Calculated properties

crystal; symmetry; system; functional; remark; result; lab value
cubic CaSO4; F-43m; ε_[111] = +1%, uniaxial; r²SCAN; -; "mean electronic relative permittivity 1.776; long-wavelength refractive index (mean over directions) 1.333; birefringence (extraordinary less ordinary index) 0.002"; "unstrained CaSO4 (Cmcm): refractive index 1.576 (at 589 nm); unstrained CaSO4 (anhydrite, Cmcm): electronic permittivity 2.5 (polycrystal, optical frequencies), size of the birefringence 0.044 (single crystal, average value for the natural mineral)"
β-Si3N4; -; -; GGA-PBE; -; "mean electronic relative permittivity 4.250; long-wavelength refractive index (mean over directions) 2.062; birefringence (extraordinary less ordinary index) 0.020"; electronic permittivity 4, refractive index 2.05 (β, at 589 nm, in the basal plane)
tetragonal CsPbBr2I; P4/mmm; ε_[110] = +1.6%, uniaxial; GGA-PBEsol; doubtful: the k-mesh, or the interpolation on it, may be too coarse; "mean electronic relative permittivity 4.539; long-wavelength refractive index (mean over directions) 2.131"; -
BN; F-43m; at 6 GPa; GGA-PBE; -; "mean electronic relative permittivity 4.599; long-wavelength refractive index (mean over directions) 2.144; birefringence (extraordinary less ordinary index) 0.000"; "BN (F-43m) at ambient pressure: electronic permittivity 4.5; BN (cubic, F-43m) at ambient pressure: refractive index 2.12; BN (hexagonal layered (hBN), P63/mmc) at ambient pressure: size of the birefringence 0.9 (single crystal, at 250 nm, optically negative, imaging spectroscopic ellipsometry)"
trigonal MgIn2HfO6; P-3m1; ε_[11-20] = +0.75%, uniaxial; r2SCAN+D3(BJ)-ATM; -; "mean electronic relative permittivity 4.348; long-wavelength refractive index (mean over directions) 2.085"; -
rock-salt AgCl; -; -; LDA; -; "mean electronic relative permittivity 5.853; long-wavelength refractive index (mean over directions) 2.419; birefringence (extraordinary less ordinary index) 0.000"; electronic permittivity 3.9, refractive index 2
trigonal CdZnS2; P3m1; ε_[1-100] = +0.75%, uniaxial; GGA-PBE; doubtful; "mean electronic relative permittivity 6.035; long-wavelength refractive index (mean over directions) 2.457"; -
zinc-blende GaP; -; -; PBE+D4; -; "mean electronic relative permittivity 10.62; long-wavelength refractive index (mean over directions) 3.259; birefringence (extraordinary less ordinary index) 0.000"; electronic permittivity 9.1 (optical dielectric constant), refractive index 3.31 (visible)
tetragonal CdZnTe2; P-4m2; -; GGA-PBE; doubtful; "mean electronic relative permittivity 9.289; long-wavelength refractive index (mean over directions) 3.048"; -
cubic SrTiO3; Pm-3m; at 1.5 GPa; GGA-PBEsol; -; "mean electronic relative permittivity 6.344; long-wavelength refractive index (mean over directions) 2.519; birefringence (extraordinary less ordinary index) 0.000"; "SrTiO3 (Pm-3m) at ambient pressure: electronic permittivity 6.1 (from refractive index squared), refractive index 2.41 (visible light); SrTiO3 (phase not stated) at ambient pressure: size of the birefringence 0.001 (single crystal, 99% 18O-substituted, ferroelectric, approximate low-temperature maximum, zero field, rotating analyzer)"
MgZn3O4; Amm2; -2.4% uniaxial strain along [010]; GGA-PBEsol; doubtful; "mean electronic relative permittivity 4.551; long-wavelength refractive index (mean over directions) 2.133"; -
rock-salt CsI; -; -; GGA-PBEsol; -; "mean electronic relative permittivity 2.875; long-wavelength refractive index (mean over directions) 1.696; birefringence (extraordinary less ordinary index) 0.000"; CsI (Pm-3m): electronic permittivity 3.02 (290 K), refractive index 1.79 (emission peak 550 nm)
tetragonal PbSi2N4; I-42d; -; GGA-PBE; doubtful; "mean electronic relative permittivity 7.846; long-wavelength refractive index (mean over directions) 2.801"; -
MoSeTe; P-6m2; +1% biaxial strain in the (0001) plane; PBE+D3(BJ); doubtful; "mean electronic relative permittivity 17.05; long-wavelength refractive index (mean over directions) 4.129"; -
CaF2; Fm-3m; +2.4% biaxial strain in the (001) plane; GGA-PBE; -; mean electronic relative permittivity 2.276; unstrained CaF2 (Fm-3m): electronic permittivity 2.05
vacancy-ordered double perovskite Cs2PbCl6; Fm-3m; at 6 GPa; GGA-PBE; doubtful; "mean electronic relative permittivity 4.267; long-wavelength refractive index (mean over directions) 2.066"; -